GW (G0W0@HSE06) predicts that PdSeS (#29) (start: HSE06) has a computed electronic band gap of 0.9 eV. Experiment gives PdSeS (alloy, Pbca) a band gap of 0.65 eV. DD-r2SCANH gives Ti2Si3O10 (Fdd2) a computed electronic band gap of 6.7 eV. r2SCANh gives Mg₃ZnSe₄ (#215) a computed electronic band gap of 3.4 eV. HSE predicts that Bi3O3(OH)F2 (P1) has a computed electronic band gap of 4.3 eV. HSE predicts that Na₃Li₂AlSi₂O₈ (#64) has a computed electronic band gap of 6.0 eV. HSE predicts that AcBiFe2O6 (R3) has a computed electronic band gap of 3.4 eV. HSE gives CuAlTe2 (P-4m2) a computed electronic band gap of 1.7 eV. In experiments on CuAlTe2 (I-42d), the band gap is 2.06 eV. r2SCAN+U gives NaCdCrF₅ (#47) a computed electronic band gap of 2.6 eV. HSE predicts that ScUO4 (I41/amd) has a computed electronic band gap of 2.6 eV. HSE predicts that Ba₂BiO₃I (#10) has a computed electronic band gap of 3.8 eV. HSE predicts that Cs₃AsCl₆ (#167) has a computed electronic band gap of 4.5 eV. HSE predicts that LiZnBO₃ (#9) has a computed electronic band gap of 5.5 eV.